Computed values

Calculations on InGa4Al3Sb4As4 in Pm with GGA-PBEsol yield a density of 4.970 g/cc, a mean distance to the closest neighbouring atom of 2.534 angstrom, a cell parameter a of 7.288 angstrom, a b-axis lattice constant of 4.203 angstrom, a lattice parameter c of 13.97 angstrom and a β angle of the conventional unit cell of 100.1 deg. Calculations on monoclinic ordered Si₂Ge₀.₅Sn₀.₅C in Pm, no. 6 with GGA-PBEsol yield a density of 4.181 g/cc, a mean distance to the closest neighbouring atom of 1.973 angstrom, a cell parameter a of 6.000 angstrom, a b-axis lattice constant of 3.429 angstrom, a lattice parameter c of 6.326 angstrom and a β angle of the conventional unit cell of 90.09 deg. With GGA-PBE, we obtain for scheelite-type BaMoO₄ in I4₁/a, no. 88 a density of 4.712 g/cc, a mean distance to the closest neighbouring atom of 1.954 angstrom, a cell parameter a of 5.677 angstrom, a lattice parameter c of 13.00 angstrom and a mean bond length at the Mo site for 4-fold coordination of 1.785 angstrom. As measured, it has a density of 4.975 g/cm³ (scheelite) and a = 5.56 Å (powder XRD). With GGA-PBEsol, we obtain for MgZnBi4O12 in Pm a density of 7.724 g/cc, a mean distance to the closest neighbouring atom of 2.085 angstrom, a cell parameter a of 5.344 angstrom, a b-axis lattice constant of 7.854 angstrom, a lattice parameter c of 5.724 angstrom and a β angle of the conventional unit cell of 90.17 deg. Calculations on orthorhombic Al₂BN₃ in Amm2, no. 38 with rev-vdW-DF2 yield a density of 2.690 g/cc, a mean distance to the closest neighbouring atom of 1.579 angstrom, a cell parameter a of 5.901 angstrom, a b-axis lattice constant of 8.825 angstrom, a lattice parameter c of 5.064 angstrom and a mean bond length at the B site for 3-fold coordination of 1.472 angstrom. Calculations on monoclinic HfGeSi₄N₈ in Pm, no. 6 with GGA-PBE yield a density of 4.708 g/cc, a mean distance to the closest neighbouring atom of 1.773 angstrom, a cell parameter a of 7.952 angstrom, a b-axis lattice constant of 3.032 angstrom, a lattice parameter c of 7.987 angstrom and a β angle of the conventional unit cell of 119.4 deg. With GGA-PBEsol, we obtain for monoclinic ordered Ge₀.₅Sn₀.₅O₂ in C2, no. 5 a density of 3.799 g/cc, a mean distance to the closest neighbouring atom of 1.835 angstrom, a cell parameter a of 9.133 angstrom, a b-axis lattice constant of 5.311 angstrom, a lattice parameter c of 9.207 angstrom and a β angle of the conventional unit cell of 91.44 deg. Calculations on In2Al2GaAs5 in C2 with GGA-PBEsol yield a density of 4.874 g/cc, a mean distance to the closest neighbouring atom of 2.491 angstrom, a cell parameter a of 13.01 angstrom, a b-axis lattice constant of 5.838 angstrom, a lattice parameter c of 9.200 angstrom and a β angle of the conventional unit cell of 134.8 deg. With GGA-PBEsol, we obtain for orthorhombic Y₂PBrCl₂ in Pmmm, no. 47 a density of 3.702 g/cc, a mean distance to the closest neighbouring atom of 2.707 angstrom, a cell parameter a of 5.386 angstrom, a b-axis lattice constant of 5.472 angstrom, a lattice parameter c of 5.472 angstrom and a mean bond length at the Cl site for 2-fold coordination of 2.714 angstrom. With GGA-PBE, we obtain for triclinic Sn₄S₃O₅ in P1, no. 1 a density of 5.475 g/cc, a mean distance to the closest neighbouring atom of 2.169 angstrom, a cell parameter a of 5.261 angstrom, a b-axis lattice constant of 5.724 angstrom, a lattice parameter c of 6.609 angstrom and a mean bond length at the O site for 3-fold coordination of 2.202 angstrom. Calculations on hexagonal YH₃O₃ in P6₃/m, no. 176 with LDA yield a density of 4.131 g/cc, a mean distance to the closest neighbouring atom of 1.180 angstrom, a cell parameter a of 6.133 angstrom, a lattice parameter c of 3.454 angstrom and a mean bond length at the Y site for 9-fold coordination of 2.376 angstrom. In the lab, it shows a density of 3.9 g/cm³ and a = 6.27, c = 3.55 Å (hexagonal). Calculations on monoclinic HfSi₂N₄ in Pm, no. 6 with GGA-PBEsol yield a density of 5.650 g/cc, a mean distance to the closest neighbouring atom of 1.777 angstrom, a cell parameter a of 7.803 angstrom, a b-axis lattice constant of 3.057 angstrom, a lattice parameter c of 7.895 angstrom and a β angle of the conventional unit cell of 114.9 deg.